With PET-OMat-S (machine-learned potential), we obtain for AlMo in Cmmm, no. 65 (+1.5% uniaxial strain parallel to [100]) a lowest optical phonon at the zone centre (negative if imaginary) of 81.93 cm⁻¹. With PBE+D3(BJ), we obtain for PtHfS4 in P2/m, no. 10 (-2% uniaxial strain parallel to [100]) a lowest optical phonon at the zone centre (negative if imaginary) of -83.43 cm⁻¹. With PET-MAD-S 1.6+D3(BJ) (machine-learned potential), we obtain for BiSbS3 in R3m a formation energy of -0.41 eV per atom. With GGA-PBE, we obtain for ZnBeSe2 in P3m1, no. 156 (+1.5% [0001]/[11-20] shear strain) a lowest optical phonon at the zone centre (negative if imaginary) of 71.30 cm⁻¹ and a mean electronic relative permittivity of 6.489. Calculations on ordered CdS0.5Se0.5 in P4/mmm, no. 123 with DFT-LDA yield a volume of 20.5 Å³ per atom. With GGA-PBEsol, we obtain for Al2Li3 in R-3m, no. 166 ((0001) biaxial strain, ε = +2%) a density of states within about 0.2 eV of the Fermi level of 0.203 states/eV per atom, an energy relative to the unstrained cell of 5.010 meV/atom and a mean in-plane stress, positive in tension of 2.382 GPa. With PET-OMAD-S (machine-learned potential), we obtain for PtHfSi2 in Pmn21, no. 31 ((001) biaxial strain, ε = -2.4%) an energy relative to the unstrained cell of 15.40 meV/atom and a mean in-plane stress, positive in tension of -6.866 GPa. Experiment gives ZnGeAs2 (I-42d) a volume of 22.40 Å³/atom (diffraction). Calculations on chalcopyrite ZnGeAs2 in I-42d with DFT-LDA yield a volume of 21.8 Å³ per atom. Calculations on Ni3CoGe2Si2 in Pm, no. 6 ((010) biaxial strain, ε = -0.8%) with PET-OMat-S (machine-learned potential) yield an energy relative to the unstrained cell of 0.485 meV/atom and a mean in-plane stress, positive in tension of -0.710 GPa. With revPBE, we obtain for CsCl-type MnHg in Pm-3m, no. 221 a net magnetic moment of 0.00 μB per atom. Calculations on SnAl2PbO6 in Fm-3m, no. 225 (fixed PbV2SnO6 cell) with GGA-PBEsol yield a mean distance to the nearest neighbour of 2.081 Å and a mean distance from the Al site to its 6 nearest neighbours of 1.922 Å. With GGA-PBEsol, we obtain for Zn4CdAu2Co in R-3m, no. 166 a net magnetic moment of 0.09 μB per atom. With GGA-PBEsol, we obtain for YSc2InN4 in I-4m2 an energy relative to the I4/mmm order of -22.06 meV/atom. With PET-OMat-S (machine-learned potential), we obtain for Co6FeMn in Fm-3m, no. 225 a lowest optical phonon at the zone centre (negative if imaginary) of 107.3 cm⁻¹. Calculations on AuBiSe2 in P3m1 with PBE+D3(BJ) yield a density of 8.140 g/cm³, a mean distance to the nearest neighbour of 2.714 Å, a lattice constant c of 7.077 Å and a mean distance from the Se site to its first shell of neighbours of 2.739 Å. In the lab, unstrained PbS0.5Se0.5 (alloy, Fm-3m) shows a band gap of 0.33 eV (300 K). With DFT-LDA, we obtain for Pb2SSe in R-3m (-1.5% uniaxial strain along [1-100]) a calculated band gap of 0.00 eV. Experimentally, PdTe (P63/mmc) has a volume of 21.17 Å³/atom (diffraction). Calculations on hexagonal palladium monotelluride with GGA-PBEsol yield a volume of 21.0 Å³ per atom. In experiments on unstrained SiC (51-layer polytype, R3m), the volume is 10.34 Å³/atom (diffraction). Calculations on 51R-silicon carbide ((0001) biaxial strain, ε = +2%) with SevenNet-0 (machine-learned potential) yield a volume of 10.8 Å³ per atom. Calculations on NbTaLi2O6 in R-3, no. 148 ((0001) biaxial strain, ε = +2%) with PET-OMat-S (machine-learned potential) yield a volume of 11.2 Å³ per atom. Calculations on ordered W0.5Mo0.5O3 in Pmm2, no. 25 (+0.75% uniaxial strain parallel to [001]) with GGA-PBEsol yield a volume of 14.0 Å³ per atom. When unstrained BiFeO3 (R3c) is measured, the density is 8.4 g/cm³. When unstrained BiFeO3 (rhombohedrally distorted perovskite, R3c) is measured, a = 5.571, c = 13.868 Å (single crystal, 300 K, hexagonal setting, single-crystal X-ray diffraction). Calculations on R-phase bismuth ferrite ((0001) biaxial strain, ε = -0.75%) with GGA-PBE yield a lattice constant a of 5.577 Å, a lattice constant c of 14.09 Å, a density of 8.213 g/cm³, a mean distance to the nearest neighbour of 2.022 Å, a shortest distance from Fe to its first shell of neighbours of 1.950 Å and a longest distance from Fe to its first shell of neighbours of 2.157 Å. Calculations on V2N (divanadium nitride) in P42/mnm, no. 136 with GGA-PBE yield a lowest optical phonon at the zone centre (negative if imaginary) of -103.8 cm⁻¹. Calculations on Nb2Hf3N5 in R-3m, no. 166 (under 3 GPa) with DFT-LDA yield a density of states within about 0.2 eV of the Fermi level of 0.323 states/eV per atom. Calculations on Cu5AuI6 in P3m1, no. 156 with MACE-MPA-0 (machine-learned potential) yield a shear modulus (Hill average) of 11.60 GPa, a Young's modulus (Hill average) of 31.56 GPa, an elastic constant C11 of 51.62 GPa, an elastic constant C12 of 30.11 GPa, an elastic constant C13 of 27.36 GPa and an elastic constant C33 of 66.51 GPa.